First-principles data

Within LDA+SOC, CaCrF6 (space group R-3m, no. 166) is found to have a magnetic moment of 0.25 μB per atom.
BaNiBiO6 (space group P312, no. 149) was studied in r2SCAN, where its magnetic moment equals 0.11 μB per atom.
VTi2S2Se4 (space group P3m1, no. 156) (on the lattice of TaTi2S2Se4) was studied in r2SCAN, where its magnetic moment equals 0.12 μB per atom.
Sc2CoPb (space group P4/mmm, no. 123) was studied in LDA (remark: doubtful), where its magnetic moment equals 0.00 μB per atom.
Ba2LaRuO6 (space group R-3, no. 148) was studied in B3LYP, where its magnetic moment equals 0.30 μB per atom.
Ti2CrCN2 (space group Fmm2, no. 42) (at 12 GPa) was studied in r²SCAN+rVV10, where its magnetic moment equals 0.00 μB per atom.
Within TM, FePd6Au (space group P4/mmm, no. 123) is found to have a magnetic moment of 0.61 μB per atom.
InFeIr2 (space group Fm-3m) was studied in r²SCAN-L, where its magnetic moment equals 1.11 μB per atom.
Within r²SCAN+D3(BJ), C6H16CoN10O8 (space group P-1, no. 2) (+1.2% biaxial strain in the (001) plane) is found to have a magnetic moment of 0.07 μB per atom.
Within HSE06, manganese tetraboride (space group Immm, no. 71) (spins parallel) is found to have a magnetic moment of 0.14 μB per atom.
Cs2CuTlF6 (space group Fm-3m) was studied in r2SCAN, where its magnetic moment equals 0.20 μB per atom.
Within rev-vdW-DF2, VMo3S7Te (space group P3m1, no. 156) (on the lattice of TaMo3S7Te) is found to have a magnetic moment of 0.05 μB per atom.
Within rVV10, AlB2-type chromium diboride (space group P6/mmm, no. 191) (+0.5% uniaxial strain along [0001]) is found to have a magnetic moment of 0.00 μB per atom.
Within r2SCAN, La2Fe17 (space group R-3m, no. 166) is found to have a magnetic moment of 2.20 μB per atom.
Within r2SCAN, Ni4Au2Ag3 (space group C2/m, no. 12) is found to have a magnetic moment of 0.23 μB per atom.
Within mBEEF, Mg4FeSTe4 (space group I-4) is found to have a magnetic moment of 0.40 μB per atom.
Ba2RuPbS6 (space group P4/mmm) (at 3 GPa) was studied in PBEsol, where its magnetic moment equals 0.30 μB per atom.
cobalt(II) antimonate (space group P-31m, no. 162) was studied in HSE06, where its magnetic moment equals 0.33 μB per atom.
NiFe (space group Pm-3m, no. 221) was studied in HSE06, where its magnetic moment equals 2.06 μB per atom. As measured, Fe0.5Ni0.5 (alloy, Fm-3m) has a saturation moment per atom of 1.65 μB (magnetisation).
Fe5Ge (space group Cmmm, no. 65) was studied in LDA, where its magnetic moment equals 1.86 μB per atom.
Within PBEsol, H4MnO2Cl2 (space group C2/m, no. 12) (-3% uniaxial strain along [001]) (remark: not the ground state) is found to have a magnetic moment of 0.56 μB per atom.
Within PBEsol, CoPt6Sn (space group P4/mmm, no. 123) (+2% biaxial strain in the (001) plane) is found to have a magnetic moment of 0.44 μB per atom.
Within r2SCAN, MnPt9Au2 (space group P4/mmm) (+0.75% biaxial strain in the (100) plane) is found to have a magnetic moment of 0.44 μB per atom.
Within r²SCAN+rVV10, VZr4S6Se4 (space group P3m1, no. 156) is found to have a magnetic moment of 0.07 μB per atom.